Computed values

At the r2SCAN level, ordered Cd0.4Zn0.6S [C2] shows a lattice constant a of 12.39 Å, a lattice constant b of 5.592 Å and a lattice constant c of 8.772 Å. At the r2SCAN level, a silicon dopant on a tellurium site in Cu2ZnGeTe4 [I-4] (1 out of 16) shows a lattice constant a of 5.976 Å, a lattice constant c of 11.95 Å, a mean distance from the doped site to its 4 nearest neighbours of 2.362 Å and a change in volume per atom of -1.952 %. According to PBEsol, Ti3IrCo2 [P4/mmm] has a lattice constant a of 2.938 Å and a lattice constant c of 9.286 Å. According to r2SCAN, Fe7Co [R-3m] has a lattice constant a of 4.035 Å and a lattice constant c of 19.75 Å. At the r2SCAN+rVV10 level, PtTe [R-3m] shows a lattice constant a of 3.957 Å and a lattice constant c of 20.30 Å. Experiment gives it a = 3.963, c = 19.98 Å (diffraction). According to r2SCAN, Pt substituting for Zn in zinc-blende ZnSe [F-43m] (1 in 16) has a lattice constant a of 5.671 Å, a mean distance from the doped site to its 4 nearest neighbours of 2.494 Å and a change in volume per atom of 0.309 %. At the r2SCAN+D3(BJ) level, a gallium dopant on a tin site (next to 6 S) in ordered SnS1.2Se0.8 [Cm] (1 out of 10) shows a lattice constant a of 13.44 Å, a lattice constant b of 3.709 Å, a lattice constant c of 14.22 Å, a mean distance from the doped site to its 6 nearest neighbours of 2.503 Å and a change in volume per atom of -3.360 %. According to r2SCAN, BaZnSn2 [Cmcm] has a lattice constant a of 5.061 Å, a lattice constant b of 19.41 Å, a lattice constant c of 4.745 Å, a density of 6.271 g/cm³, a mean distance to the nearest neighbour of 2.936 Å and a shortest distance between two atoms of 2.664 Å. According to HSE06, a zirconium dopant on a cadmium site in chalcopyrite cadmium germanium phosphide (1 out of 16) has a lattice constant a of 5.766 Å, a lattice constant c of 10.85 Å, a mean distance from the doped site to its 4 nearest neighbours of 2.557 Å and a change in volume per atom of 0.263 %. At the r2SCAN level, a cobalt dopant on a copper site (site 2 of 3) in Pd4NiCu3 [P4/mmm] (1 out of 12) shows a lattice constant a of 4.173 Å, a lattice constant c of 6.055 Å, a mean distance from the doped site to its 8 nearest neighbours of 2.570 Å and a change in volume per atom of 0.133 %. At the r2SCAN level, a silicon dopant on a germanium site (site 1 of 8) in Y4FeGe8 [Pmm2] (1 out of 16) shows a lattice constant a of 3.967 Å, a lattice constant b of 4.121 Å, a lattice constant c of 16.28 Å, a mean distance from the doped site to its 8 nearest neighbours of 2.964 Å and a change in volume per atom of -0.347 %. According to r2SCAN, Sr3ScIn12 [P4/mmm] has a lattice constant a of 4.759 Å and a lattice constant c of 18.85 Å. According to r2SCAN, RhPt5Pd4 [P4/mmm] has a lattice constant a of 2.762 Å, a lattice constant c of 19.60 Å, a density of 16.70 g/cm³, a mean distance to the nearest neighbour of 2.749 Å and a shortest distance between two atoms of 2.717 Å. At the r2SCAN level, Cd substituting for Sc in Y2ScRh3 [P4/mmm] (1 in 4) shows a lattice constant a of 3.342 Å, a lattice constant c of 10.07 Å, a mean distance from the doped site to its 8 nearest neighbours of 2.872 Å and a change in volume per atom of -0.359 %. At the r2SCAN level, Sn6Ge14As [Cm] (middle pair) shows a lattice constant a of 7.294 Å, a lattice constant b of 12.66 Å, a lattice constant c of 24.34 Å and a shortest distance between the two As atoms of 4.212 Å. At the PBEsol level, MgMnGe [P4/nmm] shows a lattice constant a of 3.829 Å, a lattice constant c of 6.451 Å, a density of 5.332 g/cm³, a mean distance to the nearest neighbour of 2.558 Å and a shortest distance between two atoms of 2.448 Å. Experimentally, it has a = 3.97, c = 6.552 Å (diffraction). At the r2SCAN level, Se substituting for P (site 1 of 3) in Al2PSb [Cm] (16.7% Se) shows a lattice constant a of 13.60 Å, a lattice constant b of 4.204 Å, a lattice constant c of 11.52 Å, a mean distance from the doped site to its 4 nearest neighbours of 2.595 Å and a change in volume per atom of 1.213 %. At the r2SCAN level, ordered MgSe0.5Te0.5 [P4/mmm] shows a lattice constant a of 4.057 Å and a lattice constant c of 5.717 Å. According to PBEsol, a nickel dopant on a cobalt site in U2Co3Si [P63/mmc] (Ni doping level: 16.7%) has a lattice constant a of 5.017 Å, a lattice constant c of 7.453 Å, a mean distance from the doped site to its 12 nearest neighbours of 2.661 Å and a change in volume per atom of 0.539 %. According to r2SCAN, MgSn4Se5 [C2/m] has a lattice constant a of 7.245 Å, a lattice constant b of 4.186 Å and a lattice constant c of 17.37 Å. According to r2SCAN+D3(BJ), a silicon dopant on an aluminum site (next to 1 Cl) in Al2Te2ClI [Cm] (1 out of 12) has a lattice constant a of 15.79 Å, a lattice constant b of 4.144 Å, a lattice constant c of 6.411 Å, a mean distance from the doped site to its nearest neighbour of 2.069 Å and a change in volume per atom of 0.699 %. According to r2SCAN, a silicon dopant on an arsenic site in wurtzite indium arsenide [P63mc] (Si doping level: 12.5%) has a lattice constant a of 4.295 Å, a lattice constant c of 7.096 Å, a mean distance from the doped site to its 4 nearest neighbours of 2.579 Å and a change in volume per atom of -0.402 %. According to PBEsol, Mn15FeAl16 [Fm-3m] has a lattice constant a of 11.65 Å. According to r2SCAN, a zirconium dopant on a titanium site (13-fold site) in Ti4Rh3Co [P4/mmm] (1 out of 16) has a lattice constant a of 2.984 Å, a lattice constant c of 13.09 Å, a mean distance from the doped site to its 13 nearest neighbours of 2.826 Å and a change in volume per atom of 1.294 %.